Formula & Symmetry & Method & Result & experimental value \\
\hline
maricite NaNiPO4 & Pnma & r²SCAN+U & net magnetization 0.00 μB/atom & - \\
tetragonal BaIn$_{2}$Y$_{2}$ & P4/mbm, #127 & DFT-r2SCAN & In 5p electron count per atom (filled states) 2.6; DOS-weighted average of E − E$_{F}$ over occupied In 5p states -1.64 eV & - \\
Sr2Ag3Ga4Al & P-4m2 & DFT-r2SCAN & elastic constant C$_{11}$ 103 GPa; elastic constant C$_{12}$ 27.8 GPa; elastic constant C$_{13}$ 52.6 GPa; elastic constant C$_{33}$ 95.3 GPa; elastic constant C$_{44}$ 30.5 GPa; elastic constant C$_{66}$ 22.4 GPa & - \\
triclinic BiCl$_{2}$Zr & P$\bar{1}$, #2 & r²SCAN+rVV10 & ΔE$_{f}$ -1.47 eV atom⁻¹ & - \\
orthorhombic Mn$_{6}$PtRh$_{5}$ & Cmmm, #65 & DFT-r2SCAN & ΔE$_{f}$ -0.48 eV atom⁻¹ & - \\
monoclinic Bi$_{2}$O$_{12}$PdSe$_{4}$ & P2$_{1}$/c, #14 & DFT-HSE06 & calculated band gap E$_{g}$ 3.87 eV & band gap 2.06 eV (powder, diffuse reflectance absorption edge) \\
trigonal Al$_{6}$Ga$_{8}$Zn & P$\bar{3}$, #147 & DFT-r2SCAN & real dielectric function ε$_{1}$(633 nm) -37; ε″(633 nm) 30 & - \\
hexagonal Ca$_{2}$Ga$_{6}$Pt$_{9}$ & P6/mmm, #191 & DFT-r2SCAN & V$_{zz}$(Ca) 1.19 ×10²¹ V/m²; Ca-site field-gradient asymmetry parameter 0.00; magnitude of C$_{Q}$(Ca) 1.18 MHz; highest pure quadrupole resonance frequency of calcium 0.252 MHz & - \\
CePdHg & P-62m & DFT-r2SCAN & atomic volume 23.1 Å^3/atom & - \\
rhombohedral Br$_{6}$K$_{2}$RbV & R3, #146 & r²SCAN+U+rVV10 shifted to the HSE06 gap & n$_{∞}$ 1.72; optical permittivity ε$_{opt}$ 2.97; refractive index at a wavelength of 589 nm 1.77; zero-frequency electronic birefringence Δn(0) 0.007; Δn at 589 nm 0.003; reciprocal dispersive power 19 & - \\
orthorhombic Al$_{9}$La$_{2}$Rh$_{3}$ & Cmcm, #63 & DFT-r2SCAN & product of resistivity and electron mean free path along the least favourable axis 40.9 ×10⁻¹⁶ Ω m² & - \\
rhombohedral Cl$_{8}$La$_{6}$Se & R$\bar{3}$, #148 & r²SCAN+rVV10 & La 5d projected DOS at the Fermi level (states/eV per La atom) 0.84; La 4f projected DOS at the Fermi level (states/eV per La atom) 0.25; Se 4p projected DOS at the Fermi level (states/eV per Se atom) 0.050; Cl 3p projected DOS at the Fermi level (states/eV per Cl atom) 0.031 & - \\